Simulation summary

CMo₂ [#164]; DFT-PBEsol; average DOS within approximately ±0.2 eV of the Fermi level: 0.480 states/eV per atom; average vF: 6.301 10⁵ m/s
Rb₂AuBr [#63], at the lattice parameters of Rb₂AuCl; DFT-r2SCAN; lowest q = 0 optical phonon frequency ν_opt (minus sign if imaginary): 18.62 cm⁻¹
Be2CdZn2S5 [R3m], at 12 GPa; mBEEF; V/N: 16.4 Å³/atom
CuAu-ordered GaAs₀.₅P₀.₅, superlattice with 1/1 periodicity; MN12-SX; theoretical energy band gap: 1.86 eV; vs expt.: GaAs0.5P0.5 (alloy, F-43m): band gap 2.0 eV (300 K)
La₂YGe [#123]; DFT-PBEsol; E_f: -0.41 eV atom⁻¹
Mg₅HgO₆ [#10]; DFT-r2SCAN; electron band mass: 0.35 m0
ordered PbSe₀.₈Te₀.₂ [#166], (0001) in-plane biaxial strain of -1%; DFT-PBEsol; lowest q = 0 optical phonon frequency ν_opt (minus sign if imaginary): 33.05 cm⁻¹
CrMo [#227], at the lattice parameters of VMo; DFT (LDA); highest spin moment of any atom: 0.000 μ_B
ordered Ge₀.₆Si₀.₄ [#166]; optB88-vdW; theoretical direct band gap: 0.629 eV
Mg₂LaS₃ [#164]; DFT-PBEsol; lowest q = 0 optical phonon frequency ν_opt (minus sign if imaginary): 108.0 cm⁻¹
c-BN; DFT-r2SCAN; direction-averaged lattice contribution to the thermal conductivity at 300 K: 836.0 W/m·K; average lattice thermal conductivity of the isotopically pure crystal at 300 K: 1870 W/m·K; vs expt.: thermal conductivity 7.6 W/(cm K) (zincblende, 298 K)
Na₃H₂F [#71], at 1.5 GPa; DFT-r2SCAN; lowest q = 0 optical phonon frequency ν_opt (minus sign if imaginary): 157.0 cm⁻¹
KMg₂Cd₂Bi₃ [#166]; DFT-PBEsol (remark: without LO-TO splitting); highest-frequency Γ mode without LO–TO splitting: 261 cm⁻¹
MgAl₂TiO₆ [#146], -3.6% axial strain in the [0001] direction; DFT-HSE06 (remark: without LO-TO splitting); highest-frequency Γ mode without LO–TO splitting: 752 cm⁻¹
BaAg₂SiS₄ [#23]; DFT-r2SCAN; V/N: 23.2 Å³/atom
ordered Mg₀.₄Cd₀.₆S [#160]; DFT-r2SCAN; V/N: 24.3 Å³/atom
InGa₂AlO₆ [#148], (0001) in-plane biaxial strain of -0.75%; r²SCAN+D3(BJ)-ATM; V/N: 10.3 Å³/atom
Ag2In2SSe3 [C2]; DFT (LDA); E_f: -0.40 eV atom⁻¹
ZrSe₅ [#63]; rVV10; V/N: 27.1 Å³/atom
CaYNO [#123]; WC; V/N: 14.0 Å³/atom
ScZrMn₄ [#216]; DFT-r2SCAN; theoretical energy band gap: 0.00 eV
Mg₂Zn₃S₂Se₃ [#160]; PBE0; theoretical direct band gap: 3.410 eV
Ba₃Hf₂O₇ [#139]; DFT (LDA) (remark: doubtful: it includes the strain energy of another functional's geometry); E_f: -3.62 eV atom⁻¹
AgSc4AlSe8 [P-42m]; r²SCAN+SOC; E_f: -1.38 eV atom⁻¹